{"formula": "ordered Mg0.6Hg0.4S0.8Se0.2", "sg": "I-4m2, #119", "xc": "LDA", "calculated direct band gap [eV]": 1.026}
{"formula": "M-Nb2O5", "sg": "I4/mmm", "case": "-1% uniaxial strain along [110]", "xc": "CHGNet 0.3.0 (machine-learned potential)", "strain-induced change in total energy [meV atom⁻¹]": 1.018, "uniaxial stress (tension positive) [GPa]": -2.117}
{"formula": "ordered LuTe0.5S0.5", "sg": "R3m, #160", "xc": "PET-OMat-S (machine-learned potential)", "lowest zone-center optical phonon frequency (negative if imaginary) [cm^-1]": 98.75}
{"formula": "Mo2Se3Te", "sg": "R3m", "xc": "r2SCAN+rVV10", "incompressibility [GPa]": 47}
{"formula": "ordered Cd0.5Hg0.5Se", "sg": "P4/mmm, #123", "xc": "MN12-L", "density of electronic states g(E) within roughly 0.2 eV on either side of the Fermi level [states/eV per atom]": 0.306, "⟨v_F⟩ [10⁵ m/s]": 5.768}
{"formula": "GaAsO4", "sg": "C222_1, #20", "xc": "HSE06", "calculated VBM–CBM gap [eV]": 5.43}
{"formula": "NiRb2F4", "sg": "I4/mmm, #139", "case": "up-up-down magnetic order", "xc": "HSE06", "net spin moment [μ_B/atom]": 0.10}
{"formula": "PbRuBa2S6", "sg": "P4/mmm, #123", "case": "external pressure of 3 GPa", "xc": "r²SCAN", "unit cell dimension a [Å]": 4.937, "c-axis lattice parameter [Å]": 9.902, "ρ [g/cm³]": 5.334, "average nearest-neighbor distance ⟨d_NN⟩ [Å]": 2.602, "minimum first-shell coordination distance d_min of Ru [Å]": 2.284, "first-shell Ru bond distance (max.) [Å]": 2.468}
{"formula": "InAu5", "sg": "P4/mmm, #123", "xc": "r²SCAN", "ρ [g/cm³]": 16.51, "unit cell dimension a [Å]": 3.595, "c-axis lattice parameter [Å]": 8.559}
{"formula": "SnGeSc4S8", "sg": "R3m", "xc": "HSE06", "m_e* [m_0]": 0.81}
{"formula": "VRb2Br2I4", "sg": "I4/mmm, #139", "xc": "r²SCAN", "net spin moment [μ_B/atom]": 0.11}
{"formula": "delta′-Ti2N", "sg": "I41/amd", "case": "+2.25% biaxial strain in the (110) plane", "xc": "PBEsol", "calculated VBM–CBM gap [eV]": 0.00}
{"formula": "GeH3BCl5NSi", "sg": "P2_1/m, #11", "case": "external pressure of 1 GPa", "xc": "LDA", "m_e* [m_0]": 2.14}
{"formula": "CrPtF6", "sg": "P-1", "case": "spins ferromagnetic", "xc": "SOGGA", "remark": "doubtful: it includes the strain energy of another functional's geometry", "ΔH_f [eV per atom]": -1.78}
{"formula": "GaFe6Ge2", "sg": "P-62m, #189", "xc": "PBEsol", "net spin moment [μ_B/atom]": 1.35}
{"formula": "AgGe2As3", "sg": "Imm2", "xc": "HSE06", "volume per atom [Å³/atom]": 24.0}
{"formula": "Cu5Pt2Co", "sg": "I4/mmm, #139", "xc": "r²SCAN", "volume per atom [Å³/atom]": 12.5}
{"formula": "scheelite SrWO4", "sg": "I41/a", "case": "+3% uniaxial strain along [110]", "xc": "DD-RSH-CAM", "calculated VBM–CBM gap [eV]": 7.74}
{"formula": "CrB-type ScSi", "xc": "r²SCAN", "density of electronic states g(E) within roughly 0.2 eV on either side of the Fermi level [states/eV per atom]": 0.485, "⟨v_F⟩ [10⁵ m/s]": 4.606}
{"formula": "Sn3Pd2", "sg": "P6_3/mmc, #194", "xc": "rev-vdW-DF2", "volume per atom [Å³/atom]": 22.8}
{"formula": "beta-Fe2PO5", "experiment": "volume = 11.08 Å³/atom (293 K, diffraction)", "xc": "CHGNet 0.3.0 (machine-learned potential)", "remark": "not the ground state", "volume per atom [Å³/atom]": 11.6}
{"formula": "C7H8Se", "sg": "P2_1, #4", "xc": "r2SCAN+D3(BJ)", "calculated VBM–CBM gap [eV]": 3.35}
{"formula": "HgZn2Co3Zr3", "sg": "Amm2, #38", "xc": "PBEsol", "density of electronic states g(E) within roughly 0.4 eV on either side of the Fermi level [states/eV per atom]": 0.877, "DOS spin polarization near E_F [%]": -3.80, "highest spin moment of any atom [Bohr magnetons]": 0.359}
{"formula": "AgCaSb", "sg": "Pnma, #62", "case": "+0.5% (001) biaxial strain", "xc": "r²SCAN", "energy at which optical absorption first reaches 10 per micrometre [eV]": 1.593, "589 nm reflectivity [%]": 45.07, "real refractive index (589 nm)": 4.565, "extinction coefficient κ (λ = 589 nm)": 1.508, "real refractive index (193 nm)": 1.335, "extinction coefficient κ (λ = 193 nm)": 1.674}
{"formula": "NaTe", "sg": "Pbam", "xc": "r²SCAN", "volume per atom [Å³/atom]": 28.7}
{"formula": "ordered HgTe0.5S0.5", "sg": "P4/mmm, #123", "xc": "LDA", "density of electronic states g(E) within roughly 0.2 eV on either side of the Fermi level [states/eV per atom]": 0.518, "⟨v_F⟩ [10⁵ m/s]": 6.315}
{"formula": "chalcopyrite InCuTe2", "case": "uniaxial [001] strain of -0.75%", "experiment": "unstrained InCuTe2 (I-42d): volume = 29.33 Å³/atom (diffraction)", "xc": "PET-OMat-S (machine-learned potential)", "volume per atom [Å³/atom]": 31.1}
{"formula": "Y5O7", "sg": "C2/m", "xc": "PBEsol", "ΔH_f [eV per atom]": -3.48}
{"formula": "ZnMg2As2", "sg": "Ibam, #72", "xc": "r²SCAN", "volume per atom [Å³/atom]": 19.7}
{"formula": "Cs3NaTe4", "sg": "Immm", "case": "-0.8% uniaxial strain along [001]", "xc": "B1WC", "calculated direct band gap [eV]": 1.660}
{"formula": "TiSn2Se3Te3", "sg": "P3m1, #156", "xc": "rev-vdW-DF2", "remark": "doubtful", "extinction coefficient κ (λ = 589 nm)": 1.958}
{"formula": "MgPbS2", "sg": "Pmmn, #59", "xc": "TASK", "calculated VBM–CBM gap [eV]": 2.24}